ordered Al$_{0.75}$Ga$_{0.25}$As (P$\bar{4}$3m, no. 215), under biaxial strain of +4.5% in the (111) plane by PBE => lattice constant a 5.880 Å, density 3.688 g/cm³, mean distance to the nearest neighbour 2.490 Å, shortest distance from Ga to its first shell of neighbours 2.503 Å, longest distance from Ga to its first shell of neighbours 2.580 Å, strain normal to the (111) plane -1.994 %
pyrochlore La2Ti2O7 (Fd-3m), +3% biaxial strain in the (110) plane by PBEsol => volume 13.2 Å³ per atom [lab value: unstrained La2Ti2O7 (P21): volume = 12.65 Å³/atom (diffraction)]
Zr2CN (R-3m), -1.5% biaxial strain in the (0001) plane by PET-OMAD-S (machine-learned potential) => energy relative to the unstrained cell 7.626 meV/atom, mean in-plane stress, positive in tension -6.738 GPa
VSi (Amm2), +1% uniaxial strain along [001] by PBEsol => density of states within about 0.2 eV of the Fermi level 0.562 states/eV per atom, mean Fermi velocity 4.462 10⁵ m/s
indium arsenide (InAs), under biaxial strain of -2% in the (001) plane by GFN1-xTB (tight binding) => volume 27.8 Å³ per atom [lab value: unstrained InAs (F-43m): volume = 27.79 Å³/atom (diffraction)]
Fe$_{3}$Pt$_{2}$Ni$_{3}$ (P4mm, no. 99), -1.5% uniaxial deformation along [110] by PBEsol => density of states within about 0.2 eV of the Fermi level 0.885 states/eV per atom, spin polarisation near the Fermi level -41.62 %, largest spin moment on one atom 2.829 μB, energy relative to the unstrained cell 2.714 meV/atom, uniaxial stress, positive in tension -4.769 GPa
Li2SbVO6 (R-3) by PBEsol => formation energy -1.97 eV per atom
ordered Zr$_{0.5}$Ti$_{0.5}$Nb$_{2}$N$_{3}$ (C2, no. 5) by PBEsol => formation energy -1.47 eV per atom
HfMoCo$_{2}$Si$_{2}$ (Pmc2$_{1}$, no. 26) by SevenNet-0 (machine-learned potential) => bulk modulus 223 GPa
ordered ZnSn$_{0.5}$Si$_{0.5}$O$_{3}$ (R3, no. 146), [0001], [1$\bar{1}$00] shear strain component = +1.12% by PBE => energy relative to the unstrained cell 0.347 meV/atom, shear stress 0.960 GPa
alpha-gallium phosphate, under 16 GPa by LDA => theoretical band gap 4.98 eV [lab value: GaPO4 (P3121) at ambient pressure: band gap = 7.1 eV]
cubic perovskite RbMnF3 (Pm-3m), on the lattice of KMnF3 by LDA+U => net magnetic moment 0.00 μB per atom